Calculations on Au [Im-3m] with LDA (remark: doubtful) yield a calculated density of 19.70 g/cm3, an average nearest-neighbor distance ⟨dNN⟩ of 2.784 angstrom and a mean Au-site bond distance (CN = 8) of 2.784 angstrom. When Au (native gold, Fm-3m) is measured, the density is 19.3 g/cm³.

With PBEsol, we obtain for Ga2FeS4 [P-42m] (remark: not the ground state) a calculated density of 3.814 g/cm3, an average nearest-neighbor distance ⟨dNN⟩ of 2.273 angstrom, an a-axis lattice constant of 5.138 angstrom, a c-axis length of 5.335 angstrom and a mean S-site bond distance (CN = 3) of 2.285 angstrom.

Calculations on WTaCP [P3m1] with PBE yield a calculated density of 10.47 g/cm3, an average nearest-neighbor distance ⟨dNN⟩ of 2.186 angstrom, an a-axis lattice constant of 3.463 angstrom, a c-axis length of 6.229 angstrom and a mean P-site bond distance (CN = 4) of 2.493 angstrom.

With LDA, we obtain for SiC [R-3m] a calculated density of 3.088 g/cm3, an average nearest-neighbor distance ⟨dNN⟩ of 1.741 angstrom, an a-axis lattice constant of 3.067 angstrom, a c-axis length of 15.88 angstrom and a mean C-site bond distance (CN = 4) of 1.817 angstrom. Experiment gives SiC (2H wurtzite, P63mc) a density of 3.2 g/cm³ (single crystal, X-ray density, X-ray diffraction).

Calculations on HgPbSe2 [P3m1] with r2SCAN yield a calculated density of 6.838 g/cm3, an average nearest-neighbor distance ⟨dNN⟩ of 2.746 angstrom, an a-axis lattice constant of 4.373 angstrom, a c-axis length of 8.295 angstrom and a mean first-shell distance at the Se site of 2.772 angstrom.

With PBEsol, we obtain for AgNiMnGe [F-43m] a calculated density of 8.814 g/cm3, an average nearest-neighbor distance ⟨dNN⟩ of 2.621 angstrom, an a-axis lattice constant of 6.052 angstrom and a mean Ni-site bond distance (CN = 8) of 2.621 angstrom.

Calculations on NbTa2Si6 [C222] with PBE yield a calculated density of 7.813 g/cm3, an average nearest-neighbor distance ⟨dNN⟩ of 2.586 angstrom, an a-axis lattice constant of 4.810 angstrom, a unit-cell parameter b of 8.336 angstrom, a c-axis length of 6.607 angstrom and a mean Ta-site bond distance (CN = 10) of 2.717 angstrom.

Calculations on Sn4Pd [Ccce] with PBE yield a calculated density of 7.751 g/cm3, an average nearest-neighbor distance ⟨dNN⟩ of 2.825 angstrom, an a-axis lattice constant of 6.540 angstrom, a unit-cell parameter b of 11.66 angstrom, a c-axis length of 6.530 angstrom and a mean Pd-site bond distance (CN = 8) of 2.833 angstrom. As measured, Sn4Pd (Ccce) has a = 6.441 Å (298 K, Bond X-ray diffractometry, on the paper's own axes).

Calculations on InSc2Y2N5 [I4/mmm] with PBE yield a calculated density of 5.683 g/cm3, an average nearest-neighbor distance ⟨dNN⟩ of 2.285 angstrom, an a-axis lattice constant of 3.360 angstrom, a c-axis length of 23.43 angstrom and a mean In-site bond distance (CN = 2) of 2.278 angstrom.

Calculations on SnAu2Ni [F-43m] with PBE yield a calculated density of 13.56 g/cm3, an average nearest-neighbor distance ⟨dNN⟩ of 2.832 angstrom, an a-axis lattice constant of 6.541 angstrom and a mean Ni-site bond distance (CN = 8) of 2.832 angstrom.

With r2SCAN, we obtain for CoFe7 [Im-3m] ((001) plane strained biaxially by -2%) a calculated density of 8.187 g/cm3, an average nearest-neighbor distance ⟨dNN⟩ of 2.457 angstrom, a minimum distance from Fe to its nearest neighbors of 2.457 angstrom, a distance from Fe to its farthest first-shell neighbor of 2.457 angstrom and a relative change in the (001) interplanar spacing of 2.748 %.

With PBE, we obtain for AuPt2 [P-3m1] a calculated density of 19.92 g/cm3, an average nearest-neighbor distance ⟨dNN⟩ of 2.822 angstrom, an a-axis lattice constant of 2.828 angstrom, a c-axis length of 7.064 angstrom and a mean Au-site bond distance (CN = 12) of 2.859 angstrom.